First-principles data

Tl3GeTe3 (R-3), temperature: 600, bands: hse06, carriers: holes, doping: 19; AMSET without the carriers' screening of phonons (r2SCAN's bands fitted to HSE06's, with spin-orbit coupling); Seebeck coefficient with 10¹⁹ holes per cm³ at 600 K by AMSET 448 μV/K; peak power factor with holes at 600 K by AMSET 10.4 μW/(cm K²); peak power factor with holes at 600 K by AMSET along the best axis 10.6 μW/(cm K²); ratio of the best axis's peak power factor with holes at 600 K by AMSET to the worst axis's at that doping 1.1; peak figure of merit with holes at 600 K for an assumed lattice 0.48
Ba2YNbO6 (I4/m); DFT (r2SCAN); volume 15.1 Å³/atom; vs experiment: Ba2YNbO6 (Fm-3m): volume 14.99 Å³/atom (diffraction)
Gd₂MgBe₂Si₂O₁₀ (P2₁/c, no. 14); DFT (r2SCAN); shear modulus 96 GPa; Young's modulus 240 GPa
InGa₂AlAs₄ (I-42m, no. 121), donors: 5, acceptors: 5, bias: 0.3; HSE06 with spin-orbit coupling; computed excess of its least direct gap over that gap 0.00 eV; density-of-states mass of the n side's electrons 0.14 mₑ
ZnSb₂ (P4₁2₁2, no. 92), temperature: 300; DFT (r2SCAN); lattice thermal conductivity along c at 300 K by the Boltzmann equation in r2SCAN 5.12 W/(m K)
InBi₂ (P-3m1, no. 164), (01-11)-oriented surface; r2SCAN+rVV10; work function 4.10 eV
TlCu₃S₂ (P2₁/c, no. 14); hybrid DFT (HSE06); computed band gap 1.19 eV
C49 HfSi₂, (001)-oriented surface; DFT (r2SCAN); surface energy 1.51 J/m2
LiNi₂Sn (Fm-3m, no. 225); DFT (r2SCAN); net moment 0.00 μB/atom
La₂Si₂O₇ (C2/m, no. 12); hybrid DFT (HSE06); computed least direct gap 6.30 eV; computed band gap with spin-orbit coupling 6.22 eV
AgCuF5 (C2/c), (10-1) surface; DFT (r2SCAN); surface energy 0.44 J/m2
HfTe₄ (P4/mcc, no. 124); Ziman's formula (on r2SCAN's electron-phonon coupling, with PBEsol's spin-orbit correction); rise of the phonon-limited resistivity with temperature at 300 K in r2SCAN, with any correction for spin-orbit coupling 0.344 % per K
Ge₂Sb₂S₇ (Fdd2, no. 43), (111)-oriented surface; DFT (r2SCAN); surface energy 0.14 J/m2
CaIr₂P₂ (P3₂21, no. 154); DFT (r2SCAN); net moment 0.00 μB/atom
Rb₂HgZn₂GeTe₆ (P2₁, no. 4); r2SCAN+rVV10; lattice thermal conductivity in its best direction at 300 K by the Boltzmann equation in r2SCAN 0.35 W/(m K)
1T-TiTe2 (P-3m1); r2SCAN+D4; energy of formation -0.83 eV/atom; vs experiment: formation enthalpy -50.9 kcal/mol